Simulation summary

compound & symmetry & theory & volume [Å³ per atom] & measured \\
\hline
rhombohedral Ba3 Pd8 & R3m & DFT-r2SCAN & 21.8 & - \\
tetragonal In1 Ni6 Sb1 & I4/mmm & DFT-r2SCAN & 12.6 & - \\
tetragonal Ge1 La1 Ru1 & P4/nmm & r2SCAN+rVV10 & 21.8 & - \\
Zr4Te3 & C2/m & r2SCAN+rVV10 & 26.3 & - \\
BaPtAl & P4/nmm & r2SCAN+rVV10 & 26.2 & - \\
Cu2HfBr6 & R-3 & r2SCAN+D4 & 27.1 & - \\
GaZrSbO6 & P312 & DFT-r2SCAN & 11.4 & - \\
orthorhombic Al2 Ni1 Y1 & Cmcm & DFT-r2SCAN & 17.7 & - \\
tetragonal In3 K1 S4 & I422 & r2SCAN+rVV10 & 24.8 & - \\
orthorhombic Ba1 Br4 Zn1 & Pbcn & r2SCAN+rVV10 & 32.6 & - \\
trigonal Ag1 Cu1 I2 & P3m1 & r2SCAN+D4 & 28.4 & - \\
rhombohedral Cl6 Cu1 Ir1 Tl2 & R3 & r2SCAN+rVV10 & 23.8 & - \\
orthorhombic Al1 Pt2 Sr2 & Immm & DFT-PBE & 24.3 & - \\
rhombohedral Ba3 Cu2 Li3 P2 & R3m & DFT-r2SCAN & 24.9 & - \\
hexagonal Ir1 Mg3 & P6$_3$cm & DFT-r2SCAN & 18.3 & Ir1 Mg3 (P63/mmc): volume = 18.43 Å³/atom (diffraction) \\
half-Heusler YAuSn & - & r2SCAN+rVV10 & 24.7 & YAuSn (P63mc): volume = 22.87 Å³/atom (diffraction) \\